Calculated properties

crystal & space group & system & measured & method & remark & result \\
\hline
beta-brass (ZnCu) & Pm-3m, No. 221 & - & - & r2SCAN & - & electron-phonon coupling parameter 0.299; electron mean free path at room temperature 18.53 nm \\
NaTl-type LiAl & - & +1% biaxial strain in the (001) plane & - & PBEsol & - & electron-phonon coupling parameter 0.268; electron mean free path at room temperature 12.51 nm \\
CaF2-type NiSi$_2$ & - & at 10 GPa & - & r2SCAN & - & electron-phonon coupling parameter 0.244; electron mean free path at room temperature 16.01 nm \\
CsCl-type ZrRu & - & at 4 GPa & - & PBEsol & - & electron-phonon coupling parameter 0.171; electron mean free path at room temperature 31.89 nm \\
rock-salt ZrN & - & +1.5% uniaxial strain along [110], other dimensions held & unstrained ZrN (Fm-3m): electron–phonon coupling constant = 0.627 (by McMillan's formula from the critical temperature) & PBEsol & - & electron-phonon coupling parameter 0.717; electron mean free path at room temperature 5.716 nm \\
YSe & Fm-3m, No. 225 & on the lattice of YS & - & r2SCAN & - & electron-phonon coupling parameter 0.609; electron mean free path at room temperature 5.378 nm \\
MoCo$_2$Al & P4/mmm, No. 123 & on the lattice of NbCo2Al & - & PBEsol & doubtful & electron-phonon coupling parameter 0.234 \\
rock-salt ScSb & Fm-3m & - & - & r2SCAN & - & electron-phonon coupling parameter 0.092; electron mean free path at room temperature 31.12 nm \\
kotulskite (PdTe) & P63/mmc & at 1 GPa & PdTe (P63/mmc) at ambient pressure: electron–phonon coupling constant = 0.7 (polycrystal, by McMillan's formula, McMillan formula from Tc and a Debye temperature of 200 K) & PBEsol & doubtful & electron-phonon coupling parameter 0.635 \\
body-centered cubic Rb & - & - & - & r2SCAN & - & electron-phonon coupling parameter 0.097; electron mean free path at room temperature 53.57 nm \\
Nb$_2$AlC MAX phase & P6$_3$/mmc, No. 194 & -3% biaxial strain in the (10-10) plane & - & PBEsol & - & electron-phonon coupling parameter 0.346; electron mean free path at room temperature 9.895 nm \\
K & Fm-3m, No. 225 & - & K (Im-3m): electron–phonon coupling constant = 0.13 (recommended thermodynamic lambda) & PBEsol & - & electron-phonon coupling parameter 0.112; electron mean free path at room temperature 42.72 nm \\